First-principles data

Formula  Symmetry  Case  observed  Method  Remark  Result
tetragonal Be2 Mg1 S4 Zn1  P-42m, No. 111  ε_biax = +2% in the (001) plane  -  B3PW91  without LO-TO splitting  top optical phonon 542 cm⁻¹
WZ aluminum arsenide  -  under uniaxial strain of +2.4% in the [0001] direction  unstrained AlAs (sphalerite, F-43m): refractive index 3.2 (at 540 nm)  G0W0+BSE  -  refractive index at 589 nm with excitons 3.263
TiVS4  P2/m  -  -  r²SCAN+D3(BJ)  -  lattice constant a 5.703 Å; lattice constant b 3.316 Å; lattice constant c 5.758 Å; density 3.463 g/cm³; mean distance to the nearest neighbour 2.376 Å; mean distance from Ti to its 6 nearest neighbours 2.401 Å
rhombohedral Pb3 Se3 Te1 Zn1  R3m, No. 160  -  -  GFN1-xTB (tight binding)  without LO-TO splitting  top optical phonon 182 cm⁻¹
tetragonal Co2 Nb1 Sb2 V1  P-4m2, No. 115  -  -  r2SCAN  -  net moment 0.33 μB per atom
tetragonal Ge1 Li2 Pb1 S4  I-42m, No. 121  uniaxial ε_[001] = +2.4%, ε⊥ = 0  unstrained Ge1 Li2 Pb1 S4 (tetragonal, I-42m): band gap 2.41 eV  PBEsol+SOC  -  theoretical band gap 1.43 eV
trigonal S3 Se3 Ti1 Zr2  P3m1, No. 156  -  -  vdW-DF-cx  doubtful: it includes the strain energy of another functional's geometry  energy of formation -1.43 eV per atom
tetragonal Al2 Mo1 Pt1  P4/mmm, No. 123  -  -  HISS  doubtful: differences from other cells or methods may come from unequal k-meshes, smearings or other settings  lowest optical phonon at the zone centre (negative if imaginary) 109.0 cm⁻¹
monoclinic Al1 Pd1 Te4  C2/m, No. 12  ε_biax = -2.4% in the (001) plane  -  r2SCAN  -  volume 26.2 Å³ per atom
tetragonal lithium azide  I4/mcm, No. 140  -  LiN3 (C2/m): highest zone-centre phonon 2092 cm⁻¹ (infrared-active asymmetric azide stretch)  r2SCAN  without LO-TO splitting  top optical phonon 2136 cm⁻¹
orthorhombic Ge1 O8 Si2 Ti1  Immm, No. 71  -  -  DSH  -  theoretical band gap 4.99 eV
tetragonal Na2 O1 Pb1 Te1  P4/mmm, No. 123  same cell size and shape as Na2CdOTe  -  PBEsol  -  reflectance at 589 nm 37.66 %; extinction coefficient at 589 nm 1.552; refractive index at 193 nm 1.602
tetragonal In1 Ru6 V4 Zn1  I4/mmm, No. 139  -  -  PET-MAD-S 1.6 (machine-learned potential)  -  energy of formation -0.32 eV per atom
tetragonal Cu1 In1 S4 Si1  I-4, No. 82  ε_biax = +1% in the (001) plane  -  r2SCAN  -  lattice constant a 5.652 Å; lattice constant c 9.624 Å; density 3.615 g/cm³; mean distance to the nearest neighbour 2.210 Å; shortest distance from Cu to its first shell of neighbours 2.306 Å; longest distance from Cu to its first shell of neighbours 2.306 Å
211 MAX phase vanadium aluminum carbide  -  uniaxial ε_[11-20] = -3%, ε⊥ = 0  -  PBEsol  -  density of states within about 0.2 eV of the Fermi level 0.531 states/eV per atom; energy relative to the unstrained cell 12.82 meV/atom; uniaxial stress, positive in tension -11.86 GPa
tetragonal Ga1 Ti2 Zn1  P4/mmm, No. 123  -  -  r²SCAN+rVV10  -  energy of formation -0.41 eV per atom
tetragonal Ag1 Ga1 Hg2 Te4  I-42m, No. 121  -  -  PBEsol  -  volume 32.1 Å³ per atom
orthorhombic Al2 As1 In2 P1 Sb2  Fmm2, No. 42  under uniaxial strain of -2% in the [100] direction  -  r2SCAN  without LO-TO splitting  top optical phonon 375 cm⁻¹
orthorhombic ordered Si0.5Sn0.5  Pmma, No. 51  under biaxial strain of +3.6% in the (001) plane, other dimensions fixed  -  OFR2  -  energy relative to the unstrained cell 28.02 meV/atom; mean in-plane stress, positive in tension 4.351 GPa
In6Al2P5As3  Cm  -  -  r2SCAN  without LO-TO splitting  top optical phonon 405 cm⁻¹
tetragonal Hf2 Pt1 V1  P4/mmm, No. 123  -  -  r2SCAN  -  energy of formation -0.55 eV per atom
tetragonal ordered RhZn0.5Mg0.5  P4/mmm, No. 123  -  -  HSE06  -  energy of formation -0.58 eV per atom
hexagonal Cu3 Si2 Sr1  P6/mmm, No. 191  -  -  optB88-vdW  -  energy of formation -0.14 eV per atom
alpha-beryllium oxide  -  under uniaxial strain of -1% in the [1-100] direction  unstrained BeO (P63mc): volume 6.90 Å³/atom (diffraction)  PBEsol  -  volume 6.8 Å³ per atom